Calculated properties

Within r²SCAN, MgHF (space group Ima2) is found to have an energy per atom referenced to the Pmn21 atomic arrangement of 0.813 meV atom⁻¹.

Within PET-MAD-S 1.6 (machine-learned potential), YCuSnS3 (space group P21/m) is found to have an enthalpy of formation of -1.24 eV/atom.

monoclinic Ag3K2RbC6 (space group No. 12) was studied in MACE-MPA-0 (machine-learned potential), where its enthalpy of formation equals 0.27 eV/atom.

rhombohedral Ti2ScLiO6 (space group No. 146) was studied in PBEsol, where its enthalpy of formation equals -3.14 eV/atom.

triclinic ZrMgK2Se3S (space group No. 1) was studied in LDA (remark: doubtful: it includes the strain energy of another functional's geometry), where its enthalpy of formation equals -1.51 eV/atom.

trigonal GaIn5P6 (space group No. 156) was studied in WC, where its calculated direct band gap equals 0.387 eV.

Within LDA, orthorhombic AlHfGe (space group No. 63) ((001) in-plane biaxial strain of -1.5%) is found to have a DOS near EF (about ±0.2 eV) of 0.422 states/eV per atom, a strain energy of 4.015 meV atom⁻¹ and an average in-plane normal stress (+ tensile, − compressive) of -2.494 GPa.

cubic MoO2 (space group No. 225) was studied in MACE-MPA-0 (machine-learned potential), where its ΔE (vs. Pa-3 phase) equals 0.70 meV atom⁻¹.

Within MACE-MPA-0 (machine-learned potential), hexagonal Zr8Sc (space group No. 191) is found to have a frequency of the lowest Γ-point optical mode (negative values denote imaginary frequencies) of 70.57 cm^-1.

Within PBEsol+D3, monoclinic C2N4O4S3 (space group No. 15) is found to have a calculated direct band gap of 1.903 eV.

Within TPSS, rhombohedral VHfCSi (space group No. 160) is found to have a DOS near EF (about ±0.2 eV) of 0.605 states/eV per atom, a ⟨vF⟩ of 3.162 10⁵ m/s, a DOS spin polarization near EF of -4.94 % and a maximum site-projected spin moment of 0.526 Bohr magnetons.

tetragonal Ta8CP3 (space group No. 89) was studied in GAM, where its DOS near EF (about ±0.4 eV) equals 0.536 states/eV per atom.

Within PBEsol, rhombohedral Cd2Hg3Te5 (space group No. 166) (remark: doubtful: the k-mesh, or the interpolation on it, may be too coarse) is found to have a DOS near EF (about ±0.2 eV) of 0.505 states/eV per atom.

Pb3O4 (space group P21/c) was studied in rVV10, where its bulk modulus equals 28 GPa.

Pd3Cu2In2 (space group R-3m) was studied in r2SCAN+SOC, where its DOS near EF (about ±0.2 eV) equals 0.341 states/eV per atom.

Within MS-B86bl, tetragonal CoIr2MgC (space group No. 123) is found to have an enthalpy of formation of -0.01 eV/atom.

double perovskite PtZnLa2O6 was studied in PBEsol, where its minimum nearest-neighbour distance for Pt equals 2.020 Å.

Within TASK, tetragonal Al3Cr4 (space group No. 139) ((001) in-plane biaxial strain of -1.6%) (remark: doubtful) is found to have a net magnetic moment μ of 0.15 μB/atom.

Within HSE06, tetragonal TaRb2SBr5 (space group No. 107) (using the Cs2TaSBr5 cell parameters) is found to have a calculated direct band gap of 2.977 eV.

monoclinic BiCuBaS3 (space group No. 11) (uniaxial ε_[010] = +1.5%, ε⊥ = 0) was studied in GW (G₀W₀@r2SCAN), where its calculated direct band gap equals 1.396 eV.

Within rev-vdW-DF2, trigonal Zr4S2Se5Te (space group No. 156) ((0001) in-plane biaxial strain of -1.5%) is found to have an average volume per atom of 24.4 Å^3/atom.

Cs2KMoBrCl5 (space group I4mm) was studied in DD-r2SCANH, where its maximum site-projected spin moment equals 2.582 Bohr magnetons.

Fr3CsBrCl3 (space group Amm2) was studied in DD-r2SCANH, where its calculated Eg equals 7.23 eV.

tetragonal CuKSe (space group No. 129) was studied in HLE17, where its conduction-band effective mass equals 0.25 m₀.

Within WC, cubic InPd2Zn (space group No. 225) is found to have an average volume per atom of 15.6 Å^3/atom.

Within PBEsol+DMFT, tetragonal InPt5Co4 (space group No. 123) is found to have a largest persistent d-electron local moment in the paramagnet of 1.476 Bohr magnetons, a maximum short-time (τ = 0) d-shell moment of 1.859 Bohr magnetons and a quasiparticle mass enhancement of 3.442.

rhombohedral Ga3N2P (space group No. 155) (using the Ga3N2As cell parameters) was studied in r2SCAN+rVV10, where its mean nearest-neighbor separation equals 1.917 Å and its avg. NN distance at the P site (3 neighbors) equals 2.280 Å.

tetragonal TiSc2Mg2 (space group No. 139) (+2.25% [001]/[110] shear strain) was studied in MVS, where its calculated Eg equals 0.00 eV.

tetragonal VRb2Br5 (space group No. 107) (under uniaxial strain of -0.8% in the [001] direction) was studied in WC (remark: doubtful: the average over energy may be far from the value at the Fermi level itself, and can even change the other way), where its DOS near EF (about ±0.2 eV) equals 0.819 states/eV per atom.

rhombohedral LiNa4I5 (space group No. 166) ((11-20) in-plane biaxial strain of +2%) was studied in r²SCAN, where its conduction-band effective mass equals 0.29 m₀.

tetragonal Al5NiCo4 (space group No. 123) was studied in EAM (force field), where its isotropic shear modulus μ (Hill approximation) equals 28.40 GPa, its E_VRH equals 79.16 GPa, its elastic modulus C11 equals 136.7 GPa, its elastic modulus C12 equals 121.3 GPa, its elastic modulus C13 equals 120.8 GPa and its elastic modulus C33 equals 125.7 GPa.

L12 InPt3 (under uniaxial strain of +0.8% in the [110] direction) was studied in OFR2, where its average volume per atom equals 16.0 Å^3/atom. Measurements on unstrained InPt3 (Pm-3m) find a volume of 15.86 Å³/atom (diffraction).